DFT results

crystal, symmetry, system, functional, remark, result, measured
monoclinic CoGe, -, +4.5% biaxial strain in the (001) plane, DFT (PBE), -, longest Ge bond length in the first coordination shell 2.675 Å; lattice strain Δd/d0 of the (001) planes -2.573 %, -
CdHg2Zn2Te5, Imm2, -, r2SCAN meta-GGA, without LO-TO splitting, ω_max(Γ) 177 1/cm, -
GeSi2N4, R3m, at 8 GPa, TPSS, -, volume 8.6 Å³ per atom, -
Ga2AlPAs2, Cm, -, GFN1-xTB (tight binding), -, Voigt–Reuss–Hill shear modulus 32.10 GPa; Hill Young's modulus EH 81.77 GPa, -
HfZr2SiO8, P-4m2, -, MACE-MPA-0 (machine-learned potential), -, volume 11.1 Å³ per atom, -
CoCl2, -, "2D slab, +3.6% biaxial strain in its plane", DFT (PBE), -, ⟨dNN⟩ 2.474 Å; thickness between the outermost atoms 2.539 Å; shortest Co nearest-neighbour distance 2.474 Å; longest Co bond length in the first coordination shell 2.474 Å, -
MnFe2Co2, Imm2, -1% uniaxial strain along [100], DFT (PBEsol), doubtful, longest Co bond length in the first coordination shell 2.441 Å; mean transverse normal strain -0.255 %, -
half-Heusler MgCuSb, -, "+1.5% biaxial strain in the (001) plane, other dimensions held", DFT (PBEsol), without LO-TO splitting, ω_max(Γ) 211 1/cm, -
Ba2SrTi3O9, P3m1, -1% uniaxial strain along [1-100], DFT (PBE), -, mean transverse normal strain 0.363 %, -
WReS4, P-3m1, -, PBE+D3(BJ), -, a-axis lattice constant 3.148 Å; c-axis lattice parameter 23.96 Å; calculated density 8.048 g/cm3; ⟨dNN⟩ 2.400 Å, -
Li4CuInSn2, R-3m, -, PET-MAD-S 1.6 (machine-learned potential), -, C11 91.85 GPa; C12 23.25 GPa; C13 6.95 GPa; C33 110.4 GPa; C44 7.31 GPa, -
Ag3NbS4, P-43m, -, DFT (PBEsol), -, computed energy band gap 1.67 eV, -
Sr2InSbN4, C2/m, -, PET-MAD-S 1.6+D3(BJ) (machine-learned potential), -, formation enthalpy -0.44 eV/atom, -
Rh2O3(III)-type In2O3, -, -, PET-MAD-S 1.6 (machine-learned potential), -, volume 12.5 Å³ per atom, In2O3 (R-3c): volume 12.61 Å³/atom (diffraction)
rhombohedral BaTiO3, -, -2% uniaxial strain along [0001], GW (G0W0 from LDA), -, computed direct band gap 4.548 eV, "unstrained BaTiO3 (tetragonal, P4mm): smallest direct gap 3.13 eV (single crystal, 298 K, from k^2 extrapolation, optical absorption edge)"
w-BN, P63mc, -, PBE+D3(BJ), -, computed direct band gap 8.319 eV, "BN (hexagonal (layered), P63/mmc): smallest direct gap 6.42 eV (film, 300 K, photocurrent excitation spectroscopy)"
Ru2PtNi, P4/mmm, on the lattice of Fe2PtNi, DFT (PBEsol), -, computed energy band gap 0.00 eV, -
Nb2WMoS8, Cm, -3% uniaxial strain along [001], PBE+D3(BJ), -, volume 17.6 Å³ per atom, -
dolomite-type BaB2TiO6, R-3, +2% uniaxial strain along [0001], DFT (PBEsol), -, volume 12.0 Å³ per atom, unstrained BaB2TiO6 (R-3): volume 11.92 Å³/atom (diffraction)
La2AlLuO6, Pm, -, SevenNet-0 (machine-learned potential), -, formation enthalpy -3.38 eV/atom, -
AlPS4, P-42c, +3% biaxial strain in the (001) plane, PET-MAD-S 1.6+D3(BJ) (machine-learned potential), -, volume 24.6 Å³ per atom, unstrained AlPS4 (P222): volume 23.99 Å³/atom (diffraction)
Ga5SbAs6, Pmm2, -, PET-OMAD-S (machine-learned potential), without LO-TO splitting, ω_max(Γ) 265 1/cm, -
Au3Sn, Fm-3m, -, DFT (PBEsol), -, density of states N(E) averaged over approximately EF ± 0.2 eV 0.214 states/eV per atom; average Fermi velocity 10.67 10⁵ m/s; C11 115.9 GPa; C12 128.1 GPa; C44 23.78 GPa, -
RhCo, R-3m, +3% biaxial strain in the (0001) plane, CHGNet 0.3.0 (machine-learned potential), -, strain energy 22.41 meV atom⁻¹; mean in-plane stress σ∥ (positive = tensile) 9.218 GPa, -